When CaCu5-type YCu5 ((0001) in-plane biaxial strain of -1.5%, no out-of-plane cell relaxation) is calculated with r²SCAN, the calculated E_gap is 0.0 eV.
We ran PBEsol on RuIrGeSi (space group P4mm) (-1% biaxial strain in the (001) plane) and found that its electronic DOS in a window of about ±0.2 eV centered on the Fermi energy is 0.410 states/eV per atom, its Fermi velocity averaged over the Fermi surface is 5.694 10⁵ m/s, its total energy per atom referenced to zero strain is 2.532 meV/atom and its average in-plane stress (tensile positive) is -3.586 GPa.
When NiCu2Ru (space group P4/mmm) is calculated with WC, the atomic volume is 12 Å3/atom.
When AuTa (space group P4/mmm) is calculated with PBEsol, the lowest ω_opt(Γ) (< 0 if imaginary) is 108.7 cm⁻¹.
We ran PBE on bismoclite (BiOCl) (space group P4/nmm) and found that its density is 7.053 g cm⁻³, its mean nearest-neighbour (NN) spacing is 2.590 Å, its lattice parameter a is 3.912 Å, its c-axis length is 8.012 Å and its average Bi-site bond length (4 nearest neighbors) is 2.338 Å. In experiments on it, the density is 7.72 g/cm³ (tetragonal, 298 K) and a = 3.883, c = 7.347 Å (tetragonal).
We ran GW (G0W0 from PBE) on CdAl2HfO6 (space group P-3m1) (+3% (0001) biaxial strain) and found that its calculated min. direct gap is 3.317 eV.
When KPb2PCl2 (space group P-6m2) (at 4 GPa) is calculated with PBE+D3(BJ), the lowest ω_opt(Γ) (< 0 if imaginary) is 52.70 cm⁻¹.
When ZrSnH4 (space group R-3m) is calculated with MACE-MPA-0 (machine-learned potential), the single-crystal elastic constant C44 is 39.95 GPa, the VRH Poisson's ratio is 0.296, the longitudinal acoustic velocity (polycrystalline average) is 5.051 km/s, the shear sound speed (polycrystalline) is 2.716 km/s and the Debye characteristic temperature from elastic data is 423.5 K.
When SnMoS4 (space group Imma) (at 1.5 GPa) is calculated with PBEsol, the lattice parameter a is 6.509 Å, the cell length b is 7.388 Å, the c-axis length is 10.45 Å, the density is 4.533 g cm⁻³, the mean nearest-neighbour (NN) spacing is 2.422 Å and the min. Mo–1NN distance is 2.374 Å.
We ran PBE on InGaPAs (space group Pmm2) (-1.2% [010] uniaxial strain) (remark: without LO-TO splitting) and found that its top zone-centre optical mode is 309 cm⁻¹.
When SrIrCd4 (space group Pmma) (+1.5% (001) biaxial strain) is calculated with PBEsol, the atomic volume is 23 Å3/atom.
When MoWFe2Ga4Ge4 (space group I-42m) is calculated with PBE, the calculated E_gap is 0.0 eV.
When ordered Hf0.25Zr0.75O2 (space group Pmmm) is calculated with PW91, the harmonic average of the effective mass of holes over crystal directions is 2.012 m_e.
We ran BLYP on Sc2TlBi3 (space group P-6m2) and found that its calculated E_gap is 0.0 eV.
When rhombohedral Al4C3 is calculated with PBE, the atomic volume is 12 Å3/atom. As measured, it has a volume of 11.42 Å³/atom (diffraction).
We ran PBE on LaNi2Zn (space group P63/mmc) and found that its atomic volume is 17 Å3/atom.
We ran PBE on ordered AlAs0.5Sb0.5 (space group R3m) (+0.8% (10-10) biaxial strain) and found that its lowest ω_opt(Γ) (< 0 if imaginary) is 60.55 cm⁻¹.
We ran PBE on Ru4CoSiP2 (space group Pbam) and found that its atomic volume is 13 Å3/atom.
When Pb2ZrGeO6 (space group Amm2) (-3.6% (100) biaxial strain) is calculated with revPBE, the calculated E_gap is 1.6 eV.
When FeCo3Ni3Ge (space group P4mm) (-3.6% [100] uniaxial strain) is calculated with PET-OMat-S (machine-learned potential), the atomic volume is 11 Å3/atom.
When Hf2TiVO8 (space group Cm) is calculated with PBE (remark: doubtful: it includes the strain energy of another functional's geometry), the E_form is -3.1 eV atom⁻¹.
When Sr8V4O17 (space group Imm2) is calculated with PBE+U, the atomic volume is 16 Å3/atom.
We ran PBE on SrFeNO2 (space group P4/mmm) (-2% (001) biaxial strain) and found that its calculated E_gap is 0.0 eV.
When CrTiCN (space group Cm) is calculated with r²SCAN, the electronic DOS in a window of about ±0.4 eV centered on the Fermi energy is 0.155 states/eV per atom and the largest single-site spin moment (m_max) is 2.299 μ_B.